Crystal  Space group  Case  Method  Remark  Mean atomic volume [Å³ per atom]  measured
triclinic C$_2$H$_7$ClN$_4$O$_4$Te  P$\bar{1}$, triclinic  -  optPBE-vdW  -  11.9  -
monoclinic CdAgCuSiSe$_2$Te$_2$  C2, monoclinic  -  PET-OMat-S+D3(BJ) (machine-learned potential)  -  26.2  -
Mg2Ga2S5  P-3m1  -1% biaxial strain in the (0001) plane  rev-vdW-DF2  -  19.9  -
hexagonal V$_2$Zr  P6/mmm, hexagonal  -  DFT-PBEsol  -  16.3  V2Zr (Fd-3m): volume = 17.23 Å³/atom (diffraction)
monoclinic Ti$_2$TaSe$_6$  C2/m, monoclinic  -1.2% biaxial strain in the (001) plane  BEEF-vdW  -  24.2  -
In6TeSe2S3  P3m1  -  optPBE-vdW  -  30.6  -
Ir2CoNiAl4  P4/mmm  -  DFT-PBEsol  -  12.5  -
monoclinic AuLiH$_2$S$_2$  Pm, monoclinic  -  DFT-PBEsol  -  15.4  -
TaCu2  Immm  -  DFT-PBEsol  -  13.6  -
CeY2In3  P4/mmm  -  DFT-PBEsol  -  25.5  -
orthorhombic TaTi$_3$C$_3$  Cmcm, orthorhombic  -0.8% biaxial strain in the (010) plane  DFT-HSE06  -  11.3  -
rhombohedral ordered Sn$_{0.6}$Ge$_{0.1}$Si$_{0.3}$  R3m, rhombohedral  +3% biaxial strain in the (0001) plane  PET-OMAD-S (machine-learned potential)  -  29.8  -
monoclinic SiH$_3$F  P2$_1$/c, monoclinic  -  r2SCAN+D3(BJ)  -  12.6  -
perovskite TiCdO$_3$  Pnma, orthorhombic  +1.6% uniaxial strain along [001]  PET-OMAD-S (machine-learned potential)  -  11.0  unstrained TiCdO3 (Pna21): volume = 11.03 Å³/atom (diffraction)
trigonal YIn$_3$Sc$_2$N$_6$  P3m1, trigonal  -  HSE03  -  12.5  -
tetragonal ordered CdS$_{0.4}$Se$_{0.6}$  I4/mmm, tetragonal  -  DFT-PBEsol  -  21.4  -
URh2Si2  Fmmm  -  DFT-PBEsol  -  15.7  URh2Si2 (I4/mmm): volume = 15.94 Å³/atom (diffraction)
hexagonal CrS  P6$_3$/mmc, hexagonal  -  vdW-DF2  not the ground state  16.9  volume = 14.81 Å³/atom (diffraction)
Sr3In2O6  I4/mmm  +1.5% biaxial strain in the (001) plane  DFT-PBEsol  -  15.9  -
orthorhombic AuIrHf  Cmcm, orthorhombic  -  DFT-HSE06  -  17.7  -
monoclinic Ni$_{10}$Mn  C2/m, monoclinic  -  DFT-PBEsol  -  10.5  -
1T-PtTe$_2$  -  +1% biaxial strain in the (0001) plane  PET-OMat-S (machine-learned potential)  -  26.2  unstrained PtTe2 (P-3m1): volume = 24.43 Å³/atom (diffraction)
monoclinic Pt$_7$Mn$_3$  C2/m, monoclinic  -  DFT-PBEsol  -  14.5  -
tetragonal Sn$_2$GaLu  P4/nmm, tetragonal  -  WC  -  22.6  -
PdNiGe2  P21/m  -  SevenNet-0 (machine-learned potential)  -  15.1  -
tetragonal Ga$_3$LaMg$_4$  P4/mmm, tetragonal  -  DFT-HSE06  -  22.8  -
monoclinic Cd$_3$SbCl$_3$  Pm, monoclinic  -  DFT-r2SCAN  -  33.3  -
orthorhombic PbCa$_3$H$_2$  Cmcm, orthorhombic  -  r2SCAN+SOC  -  22.2  volume = 22.45 Å³/atom (296 K, diffraction)
orthorhombic MoV$_2$Ge$_6$  C222, orthorhombic  -  vdW-DF2  -  16.6  -
Y2Cu4Sb5  I4/mmm  -  DFT-PBEsol  -  20.8  -
TiNb2Ru4Al  R-3m  -1% biaxial strain in the (0001) plane  DFT-HSE06  -  14.4  -
CaPdCuGa2  I-4m2  at 5 GPa  PET-OMAD-S (machine-learned potential)  -  16.9  -